D022 vanadium trialuminide [I4/mmm], -1% biaxial strain in the (110) plane by r²SCAN → average volume per atom 14 Å³ per atom
RuPd3Ir2Si3 [Amm2] by r²SCAN+SOC → average volume per atom 14 Å³ per atom
krypton (Kr) [Fm-3m], +3% biaxial strain in the (111) plane by rVV10 → average volume per atom 44 Å³ per atom
Pb3SeTe2 [Cmmm], at 8 GPa by r²SCAN → average volume per atom 26 Å³ per atom
TaVIr10 [Imm2], +1.2% biaxial strain in the (001) plane by r²SCAN → average volume per atom 15 Å³ per atom
Hf2TiCrN4 [Pmm2] by SevenNet-l3i5 (machine-learned potential) → average volume per atom 11 Å³ per atom
SnHfSe4 [P-42c] by SevenNet-l3i5 (machine-learned potential) → average volume per atom 34 Å³ per atom
W2CoRh [P1] by GGA-PBEsol → average volume per atom 14 Å³ per atom
Ir7RhNi2 [P3m1], -3% uniaxial strain along [0001] by HSE → average volume per atom 13 Å³ per atom
NiSeTe [P213], at 7.5 GPa by r²SCAN → average volume per atom 18 Å³ per atom
Pb2SnS3 [Immm], started as Immm by HISS → average volume per atom 26 Å³ per atom
Pt3Ni3GeSi2 [I-4m2] by r²SCAN → average volume per atom 14 Å³ per atom
perfluoromethane (CF4) [Cmc21] by r²SCAN+D3(BJ) → average volume per atom 12 Å³ per atom; vs expt.: CF4 (C2/c): volume 13.32 Å³/atom (diffraction)
Hf2NiSi2 [C2/m], -1.2% biaxial strain in the (001) plane by HSE12s → average volume per atom 15 Å³ per atom
YMnCuP2 [I-4m2] by SCAN+rVV10 (remark: not the ground state; doubtful: it relaxed to a cell whose proportions differ from the given one's by over 8%) → average volume per atom 16 Å³ per atom
WAs [Pnma] by r²SCAN+rVV10 → average volume per atom 16 Å³ per atom
Al [Ia-3] by r²SCAN → average volume per atom 24 Å³ per atom; vs expt.: Al (Fm-3m): volume 16.41 Å³/atom (diffraction)
Rh5Al3 [Cmmm] by GGA-PBEsol → average volume per atom 13 Å³ per atom
Pb3P4 [P-43m] by GGA-PBEsol → average volume per atom 26 Å³ per atom
α′-CoFe, +3% biaxial strain in the (110) plane by GGA-PBEsol → average volume per atom 11 Å³ per atom; vs expt.: unstrained CoFe (Pm-3m): volume 11.66 Å³/atom (diffraction)
NaCuCdS2 [P3m1], at 3 GPa by r²SCAN+rVV10 → average volume per atom 19 Å³ per atom
tetragonal CHN by LDA → average volume per atom 11 Å³ per atom
PuSn3 [Pm-3m] by HISS (remark: not the ground state) → average volume per atom 25 Å³ per atom; vs expt.: volume 24.81 Å³/atom (diffraction)
In4GaN5 [I-4m2] by PET-OMAD-S+D3(BJ) (machine-learned potential) → average volume per atom 14 Å³ per atom
BaPbAl4S8 [P422] by MACE-MPA-0 (machine-learned potential) → average volume per atom 25 Å³ per atom
Ba4Sn [I4/m] by PET-OMAD-S (machine-learned potential) (remark: doubtful: it relaxed to a cell whose proportions differ from the given one's by over 8%) → average volume per atom 51 Å³ per atom
GaBN2 [P-6m2], at 3 GPa by r²SCAN+D3(BJ) → average volume per atom 12 Å³ per atom
TeSO4 [C2/c], at 4 GPa by r²SCAN+D3(BJ) → average volume per atom 15 Å³ per atom
Ba4Al [I4/m] by r²SCAN+SOC → average volume per atom 53 Å³ per atom
In2Al3AsSb4 [Cm] by GGA-PBEsol → average volume per atom 30 Å³ per atom
Ba2SrLu4O9 [R32] by GGA-PBEsol → average volume per atom 16 Å³ per atom
SbSe2 [C2/m], +1% biaxial strain in the (001) plane by rev-vdW-DF2 → average volume per atom 29 Å³ per atom